Formula	Space group	Functional	Compression modulus [GPa]	observed
SbTe5	No. 20	r²SCAN+D4	14	-
Pt2TiMg	No. 225	PBEsol	173	-
V2AsSe	No. 11	PBEsol	145	-
Ni2TiRe2TeO14	P-31c	r²SCAN+U+rVV10	62	-
SnGa2O4	No. 40	r2SCAN	61	-
Sr2Ag2O5	P42/m	r2SCAN	84	-
Nb3Sc6C8	No. 2	r2SCAN	180	-
Bi2SbSe3	No. 164	r²SCAN+rVV10	35	-
Nb9B2N8	No. 187	r2SCAN	325	-
AlAsO3	No. 182	r²SCAN+rVV10	57	-
LiTi2V3O12	Cmcm	PBEsol	36	-
TaTe2	Pnma	r²SCAN+D4	42	-
BiLuO4	No. 13	r2SCAN	147	-
Pt4Re3	No. 176	r2SCAN	327	-
Ti15CsO6N12	No. 162	r2SCAN	122	-
BiAs3O6	No. 19	r²SCAN+rVV10	30	-
TaZrO3F3	No. 62	r2SCAN	109	-
fergusonite NbLuO4	No. 15	r2SCAN	162	-
AcKSiO4	No. 62	r2SCAN	94	-
BiSbSe2S	No. 12	r²SCAN+D4	26	-
Sr2BaCsGe4	No. 59	r2SCAN	28	-
2H delafossite CrCuO2	-	r²SCAN+U	170	CrCuO2 (3-layer polytype, R-3m): bulk modulus = 156 GPa (powder, synchrotron XRD in diamond anvil cell)
Fe5Li3Na2O10	No. 166	r²SCAN+U+rVV10	133	-
Sr3N8	No. 123	r²SCAN+rVV10	48	-